Simulation summary

rhombohedral germanium monoselenide (R3m), (11-20) facet, 15.7 Å film; PBEsol; electron affinity χ: 4.26 eV [measured: GeSe (Pnma): electron affinity 4.27 eV (ionisation energy less the band gap)]
tetragonal In5P2As2Sb (I-4m2), (1 0 0) facet, 4.3 Å film; revTPSS; electron affinity χ: 3.53 eV
BiSbTe3 (P2/m), sheet, 2 layers; PBE+D3; electron affinity χ: 4.15 eV
wurtzite GaAs (P63mc), (10-10) surface, 6.9 Å film; RPBE+D3; electron affinity χ: 3.51 eV [measured: GaAs (cubic, F-43m): electron affinity 4.07 eV]
rock-salt LiCl (Fm-3m), (110) surface, 14.3 Å film; PBE; electron affinity χ: 1.59 eV
hexagonal SnSSe (P6_3mc), two-dimensional structure, 4 layers; LDA (remark: doubtful); electron affinity χ: 6.02 eV
rhombohedral Al2GaIn2P5 (R3m), (11-20) facet, 6.0 Å film; PBEsol; electron affinity χ: 4.94 eV
rock-salt lead(II) selenide (Fm-3m), (1 1 0) facet, 11.0 Å film; RPBE; electron affinity χ: 4.15 eV [measured: PbSe (Fm-3m): electron affinity 4.2 eV]
monoclinic In6Se3Te2S (Cm), two-dimensional structure, 2 layers; r2SCAN+D4 (remark: doubtful); electron affinity χ: 4.09 eV
TiSnS4 (Imma), (110) surface, 10.0 Å film; HSE06; electron affinity χ: 5.07 eV
hexagonal AlInO3 (P6_3/mmc), (10-10) facet, 5.6 Å film; LDA; electron affinity χ: 4.94 eV
TaNSe (P21/c), (010) surface, 5.7 Å film; LDA; electron affinity χ: 5.80 eV
KLaTi2O6 (I-42m), (100) surface, 5.5 Å film; HSE03; electron affinity χ: 1.39 eV
monoclinic Ga2In4Se5S (Cm), two-dimensional structure, 1 layer; r2SCAN+D4 (remark: doubtful); electron affinity χ: 4.18 eV
Sn3GeTeS3Se4, two-dimensional structure; LDA; electron affinity χ: 5.69 eV
alpha-quartz GeO2 (P3121), (0001) surface, 9.6 Å film; LDA; electron affinity χ: 5.09 eV
Sb2SeTe2, two-dimensional structure; PBE+D3(BJ) (remark: doubtful); electron affinity χ: 4.56 eV
SnSi3 (R3m), (11-20) surface, 12.2 Å film, hydrogen-capped; LDA; electron affinity χ: 3.84 eV
CdHgS2 (R3m), (11-20) surface, 8.4 Å film; HSE06; electron affinity χ: 4.41 eV
NaNbCl6 (P21/c), sheet, 2 layers; PBE; electron affinity χ: 5.40 eV
trigonal Zn3SSeTe (P3m1), (11-20) facet, 4.0 Å film; PBE+D3(BJ); electron affinity χ: 2.85 eV
monoclinic AlGaS3 (C2/m), (0 0 1) facet, 6.8 Å film; PBEsol; electron affinity χ: 4.75 eV
monoclinic AlGaO3 (C2/m), (100) surface, 20.9 Å film; HSE06@PBE; electron affinity χ: 3.86 eV
tetragonal ZnI2 (zinc diiodide) (P4_2/nmc), two-dimensional structure, 1 layer; SCAN; electron affinity χ: 3.04 eV
trigonal GaIn2P2Sb (P3m1), (11-20) facet, 6.4 Å film; HSE06; electron affinity χ: 4.34 eV
hexagonal HfSe2 (hafnium diselenide) (P6_3/mmc), two-dimensional structure, 2 layers; PBE; electron affinity χ: 5.57 eV
3C-silicon carbide (F-43m), (1 1 0) facet, 10.8 Å film, hydrogen-capped; PBEsol; electron affinity χ: 3.37 eV
Al2NP (P3m1), (11-20) surface, 10.5 Å film; revPBE+D3(BJ); electron affinity χ: 4.01 eV
tetragonal In4GaAs2Bi3 (I-4m2), (1 0 0) facet, 4.6 Å film; PBE; electron affinity χ: 4.16 eV
trigonal Sc2GaN3 (P-3m1), (10-10) facet, 8.2 Å film; PW91; electron affinity χ: 3.51 eV
rock-salt rubidium chloride (Fm-3m), (0 0 1) facet, 16.3 Å film; vdW-DF-cx; electron affinity χ: 0.57 eV [measured: RbCl (Fm-3m): electron affinity 0.5 eV (film, photoelectric yield with synchrotron radiation)]
tetragonal Bi2O2Te (bismuth oxytelluride) (I4/mmm), (1 0 1) facet, 3.8 Å film; PBE; electron affinity χ: 3.71 eV